DFT results

- cubic Ca3MgO4 [Pm-3m]: DFT (r2SCAN) computed band gap 4.24 eV
- monoclinic NdHfGeTaO8 [C2]: hybrid DFT (HSE06) (remark: 4f levels left out) computed band gap 5.51 eV
- orthorhombic Th2Ta2O9 [C2221]: DD-RSH-CAM with spin-orbit coupling computed band gap 5.77 eV
- triclinic PtIn14Ge6S28 [P-1]: r2SCANh computed band gap 1.71 eV
- tetragonal SnClF3 [I41/a]: DFT (r2SCAN) computed band gap 3.64 eV
- rhombohedral Mg9Zn2As4Te5 [R-3m]: G0W0 with spin-orbit coupling computed band gap 1.30 eV
- Y3Pa3Ge2Si9 [Pmm2]: DFT (r2SCAN) computed band gap 0.00 eV
- TlSe-type TlS: hybrid DFT (HSE06) computed band gap 1.07 eV; vs measured: band gap 0.9 eV
- orthorhombic (NO2)8Cu(PF6)7F6 [Cmmm]: HSE06+D3 computed band gap 2.51 eV
- tetragonal Cd4Ge3SiP8 [P-4]: G0W0 with spin-orbit coupling computed band gap 1.91 eV
- orthorhombic BaBeGeO4 [Pna21]: DFT (r2SCAN) computed band gap 4.53 eV
- Ni2ZnSi [Fm-3m]: DFT (r2SCAN) computed band gap 0.00 eV
- cubic BaTa2O6 [Fm-3m]: DFT (r2SCAN) computed band gap 2.49 eV; vs measured: BaTa2O6 (orthorhombic): band gap 4.1 eV
- triclinic Ba15PbThSn15O48 [P1]: B3LYP computed band gap 1.73 eV
- Zn2SiO4 phase II: hybrid DFT (HSE06) computed band gap 4.78 eV; vs measured: Zn2SiO4 (willemite, R-3): band gap 5.4 eV
- tetragonal Cd3Te2Cl2 [P42/nmc]: G0W0 with spin-orbit coupling computed band gap 2.12 eV
- rhombohedral Ba3As2Se6 [R3c]: hybrid DFT (HSE06) computed band gap 2.67 eV
- Hg2CdZnS4 [P-4]: DD-r2SCANH with spin-orbit coupling computed band gap 1.27 eV
- monoclinic AgBi6Zr6S19Cl5 [P21/m]: hybrid DFT (HSE06) computed band gap 1.68 eV
- orthorhombic AlSi4C4N [Cmc21]: DFT (r2SCAN) computed band gap 2.88 eV
- CsNb4Si4Sb4 [Cmmm]: r2SCAN+rVV10 computed band gap 0.00 eV
- KLiCuPO4 [P1]: hybrid DFT (HSE06) computed band gap 4.07 eV
- trigonal Sc2Al4O9 [P-3c1]: hybrid DFT (HSE06) computed band gap 6.50 eV
- alpha-ZrW2O8: hybrid DFT (HSE06) computed band gap 5.21 eV; vs measured: band gap 4.0 eV
- orthorhombic PrPd3Be2 [Pnma]: DFT (r2SCAN) (remark: 4f levels left out) computed band gap 0.00 eV
- X2-Sc2SiO5 [C2/c]: hybrid DFT (HSE06) computed band gap 6.45 eV
- ZnSc2Se4 spinel: an optimally tuned hybrid with spin-orbit coupling computed band gap 1.26 eV; vs measured: band gap 1.33 eV (powder, band-to-band photoluminescence peak)
- NaBC [Cmce]: hybrid DFT (HSE06) computed band gap 1.16 eV
- trigonal Ti5Al3N3 [P3m1]: hybrid DFT (HSE06) computed band gap 0.00 eV
- β-MoO3: hybrid DFT (HSE06) computed band gap 2.97 eV; vs measured: MoO3 (Pnma): optical gap 3.05 eV (approximate)
- BaLaPd2 [Pbcm]: DFT (r2SCAN) computed band gap 0.00 eV
- monoclinic In5P8S5 [C2]: optB86b-vdW computed band gap 0.45 eV